Calculated properties

r2SCAN gives Sc3ZnC [Pm-3m] a shear modulus of 74 GPa and a Young's modulus of 178 GPa.
r2SCAN gives SrPt2As2 [Pbcn] (temperature: 300) a lattice thermal conductivity in its best direction at 300 K by the Boltzmann equation in r2SCAN of 7.88 W/(m K), a mean lattice thermal conductivity with one isotope of each element at 300 K by the Boltzmann equation in r2SCAN of 6.29 W/(m K), a share of the heat-carrying phonons' scattering that is by four-phonon collisions at 300 K by the Boltzmann equation in r2SCAN of 4.6 %, a free path beyond which half of the heat is carried at 300 K by the Boltzmann equation in r2SCAN of 44.4 nm, a lattice thermal conductivity along a at 300 K by the Boltzmann equation in r2SCAN of 7.88 W/(m K) and a lattice thermal conductivity along b at 300 K by the Boltzmann equation in r2SCAN of 6.27 W/(m K).
Boltzmann equation in PET-MAD, on a structure that the potential relaxed and DFT didn't gives LiK₂P [No. 160] (temperature: 300) a share of the lattice thermal conductivity that is tunnelling between modes at 300 K by the Boltzmann equation in a learned potential of 8.96 %, a share of the heat-carrying phonons' scattering that is by four-phonon collisions at 300 K by the Boltzmann equation in a learned potential of 13.2 %, a free path beyond which half of the heat is carried at 300 K by the Boltzmann equation in a learned potential of 7.6 nm, a lattice thermal conductivity along a at 300 K by the Boltzmann equation in a learned potential of 1.61 W/(m K), a lattice thermal conductivity along b at 300 K by the Boltzmann equation in a learned potential of 1.61 W/(m K) and a lattice thermal conductivity along c at 300 K by the Boltzmann equation in a learned potential of 1.07 W/(m K).
Boltzmann transport at a constant relaxation time (r²SCAN's bands fitted to HSE06's, without spin-orbit coupling) gives GaP [P42/mnm] (temperature: 300, bands: hse06, doping: 19) a Seebeck coefficient with 10¹⁹ electrons per cm³ at 300 K from the bands alone of -199 μV/K, a conductivity mass with 10¹⁹ electrons per cm³ at 300 K of 0.29 mₑ, a complexity factor with 10¹⁹ electrons per cm³ at 300 K of 1.9, a peak power factor with electrons at 300 K for 10 fs of 4.4 μW/(cm K²), a peak power factor with electrons at 300 K for 10 fs along the best axis of 4.8 μW/(cm K²) and a ratio of the best axis's peak power factor with electrons at 300 K to the worst axis's at that doping of 1.4.
HSE06 gives AgNaSb₂ [No. 20] a calculated least direct gap of 1.00 eV, a density of 5.55 g/cm³ and an energy above competing phases of -16 meV/atom.
Boltzmann equation in the hybrid HSE06 predicts that Mg₂OS [No. 59] has a share of the lattice thermal conductivity that is tunnelling between modes at 300 K by the Boltzmann equation in HSE06 of 5.07 %, a ratio of the best direction's lattice thermal conductivity to the worst's at 300 K by the Boltzmann equation in HSE06 of 1.89, a lattice thermal conductivity in HSE06 at 300 K in the worst direction of 5.90 W/(m K), a mean width of the phonons, as a share of their frequency, at 300 K by the Boltzmann equation in HSE06 of 1.86 % and a mean lattice thermal conductivity at 300 K by the Boltzmann equation in HSE06 of 8.18 W/(m K).
r2SCAN predicts that high-temperature cubic SnNi₃ has a net magnetic moment of 0.0 μB per atom.
r2SCAN predicts that SrLi₃N₃ (011) [No. 1] (remark: may be polar) has a surface energy of 0.7 J/m².
r²SCAN+rVV10 predicts that rutile tin dioxide has a net magnetic moment of 0.0 μB per atom.
r²SCAN+rVV10 gives Nb₃TiTe₃I₅ (11-2) [No. 8] (remark: may be polar) a surface energy of 0.4 J/m².
r²SCAN+rVV10 predicts that BeBaSi [No. 187] has a net magnetic moment of 0.0 μB per atom.
PBEsol predicts that MgGe [No. 123] has a volume of 19 Å³ per atom.
r2SCAN gives AlGaO₃ [No. 33] (remark: without LO-TO splitting) a highest zone-center phonon frequency of 855 cm⁻¹.
r²SCAN+rVV10 predicts that Os₂O₃Br₄ [No. 47] has a net magnetic moment of 0.0 μB per atom.
r2SCAN gives Be₂Ti₄C₅ (0001) [No. 164] a surface energy of 1.9 J/m².
r2SCAN predicts that Ga₁₂ZnRb₄Sb₄P₆ [No. 217] has a net magnetic moment of 0.0 μB per atom.
r2SCAN gives AlTaO₄ (aluminum tantalate) [No. 88] a net magnetic moment of 0.0 μB per atom.
DD-r²SCANH with spin-orbit coupling predicts that Rh6VO4(PO4)5 [Amm2] has a calculated band gap of 2.9 eV.
r²SCAN with independent particles and HSE06's gap, at 589 nm gives NbTaLi₂O₆ [No. 146] a birefringence at 589 nm, if that lies below the direct gap of 0.059 and a refractive index at 589 nm, if that lies below the direct gap of 2.17.
r²SCAN+rVV10 gives In₂Se₃ (indium(III) selenide) [No. 4] a bulk modulus of 33 GPa. Experimentally, In2Se3 (beta' (monoclinic, layered), C2/m) has a bulk modulus of 41.7 GPa (powder, synchrotron XRD in diamond anvil cell).
r2SCAN predicts that Ta₂Au₃Cu₃Te₈ (01-12) [No. 160] (remark: may be polar) has a surface energy of 0.4 J/m².
r2SCAN gives Cu₂BaO₄ [No. 65] a bulk modulus of 69 GPa.
Boltzmann equation in r²SCAN+rVV10 predicts that 3C-silicon carbide (temperature: 300) has a mean lattice thermal conductivity in r2SCAN with dispersion forces at 300 K of 501.0 W/(m K), a lattice thermal conductivity in its worst direction at 300 K by the Boltzmann equation in r2SCAN of 501.21 W/(m K), a ratio of the best direction's lattice thermal conductivity to the worst's at 300 K by the Boltzmann equation in r2SCAN of 1.00, a mean width of the phonons, as a share of their frequency, at 300 K by the Boltzmann equation in r2SCAN of 0.13 % and a share of the lattice thermal conductivity that is tunnelling between modes at 300 K by the Boltzmann equation in r2SCAN of 0.66 %. In experiments on it, the thermal conductivity is 490 W/(m K) (β (3C), single crystal, 300 K).
Boltzmann equation in PET-MAD, on a structure that the potential relaxed and DFT didn't gives Co₅TiHf₄NaSb₄Te₂ [No. 156] (temperature: 300) a mean lattice thermal conductivity at 300 K by the Boltzmann equation in a learned potential of 4.48 W/(m K), a lattice thermal conductivity in its best direction at 300 K by the Boltzmann equation in a learned potential of 6.21 W/(m K), a lattice thermal conductivity in its worst direction at 300 K by the Boltzmann equation in a learned potential of 1.00 W/(m K), a ratio of the best direction's lattice thermal conductivity to the worst's at 300 K by the Boltzmann equation in a learned potential of 6.20, a mean lattice thermal conductivity with one isotope of each element at 300 K by the Boltzmann equation in a learned potential of 4.55 W/(m K) and a mean width of the phonons, as a share of their frequency, at 300 K by the Boltzmann equation in a learned potential of 0.74 %.